Computed values

formula & symmetry & case & theory & result & experiment \\
\hline
triclinic Ti5Zr3Fe3Li4Na9O27 & P1 & - & r2SCAN & theoretical energy band gap 1.79 eV & - \\
NaV2O5 & Pmmn & - & r²SCAN+U & net spin moment 0.00 μB/atom & - \\
triclinic lead nickel oxide (PbNi4O8) & P-1 & - & HSE06 & theoretical energy band gap 1.60 eV & - \\
Sc3Ni5Cu7Cd3 & Amm2 & - & r²SCAN+rVV10 & elastic shear modulus 45 GPa; elastic modulus (E) 120 GPa & - \\
monoclinic Ba5CAs2 & P21 & - & r2SCAN & average volume per atom 39.0 Å³ per atom & - \\
monoclinic rubidium potassium silver telluride (RbKAg4Te3) & C2/m & - & r²SCAN+rVV10 & K0 28 GPa & - \\
monoclinic titanium tantalum oxide (TiTaO4) & P21/c & - & r²SCAN+U & elastic shear modulus 51 GPa; elastic modulus (E) 140 GPa & - \\
CaNi4O6 & Cmcm & - & r²SCAN+U & average volume per atom 9.8 Å³ per atom & - \\
BaY2MnHPO2F2 & R3m & - & r2SCAN & average volume per atom 16.0 Å³ per atom & - \\
Nb2SiO7 & P-1 & - & r²SCAN+rVV10 & heat of formation -2.94 eV per atom & - \\
Fe3N & P4mm & - & r2SCAN & average volume per atom 13.5 Å³ per atom & Fe3N (P6322): volume = 10.58 Å³/atom (diffraction) \\
Ra2BaIrO6 & C2/m & - & r2SCAN & ρ 8.39 g/cm3; E_compound − E_competing phases -32 meV per atom; cohesive energy Ec 5.07 eV per atom & - \\
orthorhombic NbFeO2F4 & Cmmm & - & r²SCAN+U+rVV10 & average volume per atom 15.3 Å³ per atom & - \\
triclinic Sr5Ba2NaKSi16 & P1 & spin polarization neglected & r2SCAN & heat of formation -0.32 eV per atom & - \\
ScPtGa & Pnma & - & r2SCAN & average volume per atom 17.3 Å³ per atom & - \\
orthorhombic Cu2SeO4F2 & Ccce & - & r²SCAN+rVV10 & average volume per atom 12.4 Å³ per atom & - \\